Simulation summary

When CaLiSn [I4/mmm] (on the lattice of CaLiBi) is calculated with HSE06 (remark: doubtful), the near-Fermi-level density of states (DOS, window half-width ≈ 0.2 eV) is 0.509 states/eV per atom.
When Ti₅Mo₃ [P4/mmm, #123] is calculated with r²SCAN-L, the atomic volume is 16.4 Å3/atom.
We ran HSE06 on CaLaPdZn₂ [Imm2, #44] ((100)-plane biaxial strain: +2.4%, cell clamped out of plane) and found that its near-Fermi-level density of states (DOS, window half-width ≈ 0.2 eV) is 0.629 states/eV per atom, its ΔE vs. the undeformed cell is 9.031 meV per atom and its ⟨σ_∥⟩ (tension positive) is 2.428 GPa.
We ran r2SCAN on MgNbAl₄ [F4̄3m, #216] and found that its bulk elastic modulus is 110 GPa.
We ran PET-OMat-S (machine-learned potential) on KLi₂Sb [R3m, #160] and found that its ΔH_f is -0.55 eV atom⁻¹.
When Ga₃Al₂P₂Bi₃ [R3m, #160] (in the Ga₃Al₂P₂Sb₃ lattice) is calculated with PBEsol, the calculated band-gap energy is 0.00 eV.
When CuPt-ordered InAlP2 [R3m] is calculated with HSE06, the calculated band-gap energy is 2.06 eV. Measurements on Al0.5In0.5P (alloy, F-43m) find a smallest direct gap of 2.69 eV (film, 5 K).
When HfV₂WO₁₀ [P4, #75] is calculated with PBEsol, the Hill-averaged shear modulus G_H is 49.96 GPa, the polycrystalline Young's modulus (Hill) is 129.9 GPa, the elastic stiffness coefficient c11 is 241.1 GPa, the elastic stiffness coefficient c12 is 42.26 GPa and the elastic stiffness coefficient c13 is 49.30 GPa.
When Ba₃O₂Te [P3̄m1, #164] is calculated with r2SCAN, the atomic volume is 27.3 Å3/atom.
When Cs₂P₂SO₅ [Imm2, #44] ((001)-plane biaxial strain: +2%, cell clamped out of plane) is calculated with HISS, the calculated band-gap energy is 6.24 eV.
When ScPtNiIn [I4̄m2, #119] is calculated with HSE06, the calculated band-gap energy is 0.00 eV.
When VRu2Si [P4/mmm] is calculated with r2SCAN, the lowest optical-branch frequency at the BZ center (negative for an imaginary mode) is 143.8 cm-1.